Simulation summary

Formula	Symmetry	System	Functional	Remark	Result	measured
cubic Zr6InAl	Pm-3	neutral vacant aluminum site, simulation box of 32 atoms	r2SCAN+SOC	-	DOS within ~0.4 eV of E_F 1.099 states/eV per atom	-
tetragonal La2Pd5Si2	P4/mmm	neutral vacant lanthanum site (12-fold site), simulation box of 36 atoms	r2SCAN+SOC	-	DOS within ~0.4 eV of E_F 0.508 states/eV per atom	-
Ca6Mg2N	Fm-3m	neutral Ca vacancy, 36-atom cell	LDA	-	DOS within ~0.4 eV of E_F 0.828 states/eV per atom	-
SrScP	P4/nmm	B substituting for P, 1 in 8	r2SCAN	-	DOS within ~0.4 eV of E_F 0.717 states/eV per atom	-
orthorhombic Au3Sb2	Ibam	gallium on the antimony site, 1-in-12 replacement	LDA	-	DOS within ~0.4 eV of E_F 0.399 states/eV per atom	-
cubic Ti3Te	Pm-3n	neutral vacant titanium site, simulation box of 32 atoms	r2SCAN	-	DOS within ~0.4 eV of E_F 1.207 states/eV per atom	-
cubic SrYIr4	F-43m	lanthanum on the strontium site, 1-in-4 replacement	BLYP	-	DOS within ~0.4 eV of E_F 0.753 states/eV per atom	-
D022 Pd3In	-	-	BEEF-vdW	-	DOS within ~0.4 eV of E_F 0.519 states/eV per atom	-
orthorhombic Zr3SiO	Cmcm	-	WC	-	DOS within ~0.4 eV of E_F 0.454 states/eV per atom	-
hexagonal CaMg14Zr	P-6m2	neutral vacant magnesium site (next to 1 Ca, 10 Mg and 1 Zr), simulation box of 32 atoms	r2SCAN	doubtful	DOS within ~0.4 eV of E_F 0.482 states/eV per atom	-
trigonal RuIrPd	P3m1	neutral vacant iridium site (site 1 of 2), simulation box of 54 atoms	optPBE-vdW	-	DOS within ~0.4 eV of E_F 1.113 states/eV per atom	-
tetragonal CuIn	I4/m	neutral helium interstitial, simulation box of 24 atoms	r2SCAN	-	DOS within ~0.4 eV of E_F 0.329 states/eV per atom	-
orthorhombic Ti2TaNbC4	Pmm2	nitrogen on the carbon site (site 4 of 4), 1-in-16 replacement	optB88-vdW	-	DOS within ~0.4 eV of E_F 0.304 states/eV per atom	-
rhombohedral Zr2AlN	R-3m	neutral vacant zirconium site, simulation box of 52 atoms	optB88-vdW	-	DOS within ~0.4 eV of E_F 0.399 states/eV per atom	-
trigonal Pd2In3	P-3m1	iridium on the palladium site, 1-in-12 replacement	BEEF-vdW	-	DOS within ~0.4 eV of E_F 0.333 states/eV per atom	-
L21 TaCo2Al	-	-	OFR2	-	DOS within ~0.4 eV of E_F 0.266 states/eV per atom; spin polarisation of the electronic states near the Fermi level 83.20 %; largest on-site spin moment 1.053 μ_B	ordered moment = 0.75 μB (for Co)
cubic NaRhF6	Fm-3m	oxygen on the fluorine site, 4.17% O-doped	r2SCAN	doubtful: the average over energy may be far from the value at the Fermi level itself, and can even change the other way	DOS within ~0.4 eV of E_F 0.370 states/eV per atom	-
Nb2Fe	I4/mcm	Mn substituting for Fe, 1 in 8	MS-PBEl	-	DOS within ~0.4 eV of E_F 1.125 states/eV per atom	-
tetragonal NbW3Si8	P4/mmm	neutral vacant silicon site (site 2 of 4), simulation box of 48 atoms	PBEsol	-	DOS within ~0.4 eV of E_F 0.282 states/eV per atom	-
tetragonal Nb4NiGa	P4/mcc	neutral vacant niobium site, simulation box of 24 atoms	HSEsol	-	DOS within ~0.4 eV of E_F 0.658 states/eV per atom	-
monoclinic Ti5VC2N4	Cm	tungsten on the titanium site (site 4 of 5), 1-in-15 replacement	mBEEF	-	DOS within ~0.4 eV of E_F 0.393 states/eV per atom	-
orthorhombic RhIn2S4	Imma	phosphorus on the sulfur site (next to 3 In and 1 Rh), 1-in-16 replacement	PBEsol	-	DOS within ~0.4 eV of E_F 0.252 states/eV per atom	-
cubic Li3SrNb4O12	Im-3	neutral strontium-on-lithium antisite defect, simulation box of 40 atoms	r2SCAN+rVV10	-	DOS within ~0.4 eV of E_F 0.178 states/eV per atom	-
orthorhombic TaVMo	Imma	-	PBEsol	-	DOS within ~0.4 eV of E_F 0.571 states/eV per atom; modulus of rigidity (Hill average) 86.78 GPa; VRH-averaged elastic modulus E 231.8 GPa; maximum phonon frequency at Γ (simulation cell) 411.2 1/cm; energy of mixing ΔE_mix (reference states: TaV2 and TaMo2, both in space group Fd-3m) -98.72 meV/atom; Poisson's ratio (Voigt–Reuss–Hill average) 0.335	-